[r²SCAN] KF2H (No. 194) (remark: without LO-TO splitting): highest Γ-point phonon frequency = 1936 cm-1 [expt.: KF2H (I4/mcm): highest zone-centre phonon = 1450 cm⁻¹ (infrared absorption between 90 and 293 K)]
[GGA-PBEsol] Mg2Sc2MoWO8 (No. 12) (remark: not the ground state; without LO-TO splitting): highest Γ-point phonon frequency = 661 cm-1
[EAM (force field)] W5Mo4 (I4/mmm), -3% biaxial strain in the (100) plane, other dimensions held (remark: without LO-TO splitting): highest Γ-point phonon frequency = 276 cm-1
[r²SCAN] Al4PAs3 (No. 115), +2% biaxial strain in the (001) plane (remark: without LO-TO splitting): highest Γ-point phonon frequency = 423 cm-1
[r²SCAN] CoTaO3 (No. 148) (remark: without LO-TO splitting): highest Γ-point phonon frequency = 651 cm-1
[MACE-MPA-0 (machine-learned potential)] ZrTaTi2 (No. 225) (remark: without LO-TO splitting): highest Γ-point phonon frequency = 160 cm-1
[MACE-MPA-0 (machine-learned potential)] LiCd2GaO4 (I-42m) (remark: without LO-TO splitting): highest Γ-point phonon frequency = 585 cm-1
[HSE12s] SrIrGe2 (No. 166), +2.25% biaxial strain in the (0001) plane, other dimensions held (remark: without LO-TO splitting): highest Γ-point phonon frequency = 181 cm-1
[PET-OMAD-S (machine-learned potential)] CuVN2 (No. 166) (remark: without LO-TO splitting): highest Γ-point phonon frequency = 584 cm-1
[LDA] NiAs-type ScTe (P63/mmc), +1% biaxial strain in the (11-20) plane (remark: without LO-TO splitting): highest Γ-point phonon frequency = 232 cm-1
[GGA-PBEsol] AlB2PAs2 (Imm2), +3.6% uniaxial strain along [010] (remark: without LO-TO splitting): highest Γ-point phonon frequency = 661 cm-1
[CHGNet 0.3.0 (machine-learned potential)] Ba2CuAu (No. 194), -0.75% uniaxial strain along [1-100] (remark: without LO-TO splitting): highest Γ-point phonon frequency = 116 cm-1
[HSE] SiGe (No. 38), +1.5% shear strain between [100] and [001] (remark: without LO-TO splitting): highest Γ-point phonon frequency = 487 cm-1 [expt.: Si0.5Ge0.5 (diamond-type random alloy, Fd-3m): highest zone-centre phonon = 490 cm⁻¹ (film, 300 K, Raman scattering)]
[r²SCAN] LaNbO4 (lanthanum niobate) (No. 88) (remark: without LO-TO splitting): highest Γ-point phonon frequency = 807 cm-1 [expt.: LaNbO4 (monoclinic fergusonite, C2/c): highest zone-centre phonon = 803.4 cm⁻¹ (powder, 300 K, Raman spectroscopy)]
[PET-MAD-S 1.6+D3(BJ) (machine-learned potential)] ScRhTe (F-43m), +1.5% biaxial strain in the (001) plane (remark: without LO-TO splitting): highest Γ-point phonon frequency = 231 cm-1
[r²SCAN] RhCu (Pm-3m) (remark: without LO-TO splitting): highest Γ-point phonon frequency = 237 cm-1